Nd2Fe2O3Se2 (I4/mmm): calculated and measured properties

### Lattice constant a
| source | value | notes |
|---|---|---|
| PBEsol | 3.935 Å | calculated |
| experiment | 4.03 Å | powder X-ray diffraction |

### Lattice constant c
| source | value | notes |
|---|---|---|
| PBEsol | 18 Å | calculated |
| experiment | 18.441 Å | powder X-ray diffraction |